Calculated properties

Compound  Symmetry  experiment  Functional  Remark  Result
tetragonal AgCsCl2  P4/mbm  -  r2SCAN  -  formation enthalpy -1.4 eV atom⁻¹
CaTa2F12  P2/m  -  r²SCAN+rVV10  -  density 4.57 g/cc; cohesive energy (E_coh) 5.62 eV atom⁻¹
NaMnF5  C2/c  -  r2SCAN  -  volume per atom 13 Å³ per atom
hexagonal Mn2CoKO6  P63/mcm  -  r2SCAN  -  highest magnetic moment on any atom 2.52 μB; Js 0.00 T; magnetic energy difference ΔE = E_other − EFM (lowest-energy other order) -14 meV per magnetic atom
tetragonal NbMnSbO6  P-421m  -  r²SCAN+U  -  volume per atom 12 Å³ per atom
LiCo2CrO4  P-1  -  r²SCAN+U  -  volume per atom 9 Å³ per atom
hexagonal CeCO3F  P-62m  CeCO3F (P-62c): volume 12.07 Å³/atom (diffraction)  r2SCAN  -  volume per atom 12 Å³ per atom
rhombohedral SnSrN2  R-3m  -  HSE06  -  formation enthalpy -0.2 eV atom⁻¹
Cs2CuMnF6  I4/mmm  -  r²SCAN+rVV10  the magnetic order is undecided  total magnetic moment per atom 0.4 μB/atom
CeScPaO6  Cmcm  -  r²SCAN+U  -  density 7.62 g/cc; energy above the convex hull of competing phases 27 meV per atom
NaZnGa  Cmcm  -  r2SCAN  -  total magnetic moment per atom 0.0 μB/atom
monoclinic AlRbSb2  Cc  -  r²SCAN+rVV10  -  density 4.18 g/cc; energy above the convex hull of competing phases 6 meV per atom; cohesive energy (E_coh) 2.96 eV atom⁻¹
rhombohedral ReK2H9  R32  -  r2SCAN  -  H Bader charge -0.33 e
monoclinic I2O5  P21/c  -  r2SCAN  -  total magnetic moment per atom 0.0 μB/atom
LiAlO2  P41212  volume 10.43 Å³/atom (345 K, diffraction)  HSE06  -  volume per atom 10 Å³ per atom
cubic InBeHf3  Pm-3m  -  r2SCAN  -  volume per atom 20 Å³ per atom